First-principles data

When ε-Cu3Sn (Pmmn) is calculated with DFT-PBEsol, the longest distance from Sn to its first shell of neighbours is 2.747 Å.
We ran DFT-PBE on SnPb3Ge4 (Pmm2) and found that its formation energy is 0.19 eV per atom.
We ran DFT (LDA) on Cu2In2SSe3 (C2) (+3% (100) biaxial strain) and found that its volume is 23.0 Å³ per atom.
We ran PBE+U on Ca4VNbO8 (Cmmm) and found that its volume is 13.4 Å³ per atom.
When IrCo3 (P-6m2) is calculated with DFT-PBEsol, the density of states within about 0.2 eV of the Fermi level is 1.240 states/eV per atom, the mean Fermi velocity is 2.642 10⁵ m/s, the spin polarisation near the Fermi level is -3.24 % and the largest spin moment on one atom is 1.666 μB.
When tausonite (SrTiO3) (+2.4% (110) biaxial strain) is calculated with DFT-PBEsol (remark: without LO-TO splitting), the highest zone-center phonon is 524 cm⁻¹. As measured, unstrained SrTiO3 (cubic perovskite, Pm-3m) has a highest zone-centre phonon of 544 cm⁻¹ (single crystal, 300 K, infrared ellipsometry).
When ordered Ga1.5Al0.5O3 (R3) is calculated with AM05, the calculated band gap is 3.28 eV. As measured, Ga1.5Al0.5O3 (alloy, monoclinic beta, C2/m) has a band gap of 5.15 eV (film, XPS energy loss onset).
When Ga3Al3N5As (Cm) (+2% biaxial strain in (010), no Poisson relaxation) is calculated with DFT-PBE, the calculated band gap is 0.00 eV.
We ran DFT (LDA) on AlMoC2 (R-3m) (at p = 9 GPa) and found that its calculated band gap is 0.00 eV.
We ran LAK on HfSiO4 (I41md) (at p = 20 GPa) and found that its calculated band gap is 4.23 eV. Experiment gives HfSiO4 (amorphous) at ambient pressure a band gap of 6.0 eV.
When YAlO3 (R-3c) is calculated with AM05, the calculated band gap is 5.09 eV.
We ran DFT-PBE on KTiOSe (Pmm2) (on the lattice of RbTiOSe) and found that its magnetic moment is 0.25 μB per atom.
We ran PET-OMat-S (machine-learned potential) on BaNbPt4 (F-43m) and found that its lowest optical phonon at the zone centre (negative if imaginary) is -71.01 cm⁻¹.
When SnSe2 (Pa-3) is calculated with WC, the calculated band gap is 0.00 eV. Experiment gives SnSe2 (P-3m1) a band gap of 1.02 eV.
We ran r²SCAN+D3(BJ) on TaPt2Te6 (C2/m) (at p = 4.5 GPa) and found that its lattice constant a is 20.30 Å, its lattice constant b is 3.894 Å, its lattice constant c is 5.579 Å, its density is 10.06 g/cm³, its mean distance to the nearest neighbour is 2.692 Å and its shortest distance from Ta to its first shell of neighbours is 2.740 Å.
We ran DFT-PBEsol on Y3AlP4 (Pm-3m) and found that its Poisson's ratio (Hill average) is 0.249, its longitudinal speed of sound in a polycrystal is 6.192 km/s, its transverse speed of sound in a polycrystal is 3.580 km/s and its elastic Debye temperature is 428.8 K.